Simulation summary

- YKSe2 (P-3m1, No. 164): DFT-r2SCAN volume 29 Å³/atom
- Mg2Zn3CdS2Se4 (P1, No. 1), -1.5% biaxial strain parallel to (100): DFT-PBEsol volume 23 Å³/atom
- ZrSi2 (P6422): DFT-r2SCAN volume 17 Å³/atom; vs measured: ZrSi2 (Cmcm): volume 16.71 Å³/atom (diffraction)
- MgCdInBi (Pmmm, No. 47): MACE-MPA-0 (machine-learned potential) (remark: doubtful: it relaxed to a cell whose proportions differ from the given one's by over 8%) volume 26 Å³/atom
- InGa5N6 (P3m1): revPBE0 volume 12 Å³/atom
- InAl2As3 (P3m1, No. 156): PET-OMAD-S+D3(BJ) (machine-learned potential) volume 24 Å³/atom
- Mg2Cd4S3Se3 (Cm, No. 8): DFT-PBEsol volume 20 Å³/atom
- YLu3Zn2In2 (I4mm, No. 107): DFT-r2SCAN volume 23 Å³/atom
- Al2Si (P4/nmm, No. 129): LAK volume 16 Å³/atom
- AlVO4 (F-43m, No. 216), -1% biaxial strain parallel to (001): BLYP+U volume 22 Å³/atom
- FrK4Br5 (Immm, No. 71): mBEEF volume 40 Å³/atom
- TiAu5 (Cmmm, No. 65), 10 GPa: DFT-r2SCAN volume 16 Å³/atom
- BaAg2Ga3 (P6/mmm, No. 191): vdW-DF3-opt1 volume 21 Å³/atom
- Ga4AlP4As (I-4m2): DFT-HSE06 volume 21 Å³/atom
- chalcopyrite CuBS2, uniaxially strained by +1.5% along [001]: PBEsol+D3 volume 14 Å³/atom
- Zn6SeSTe4 (I222, No. 23), -0.8% biaxial strain parallel to (010): PET-OMat-S+D3(BJ) (machine-learned potential) volume 23 Å³/atom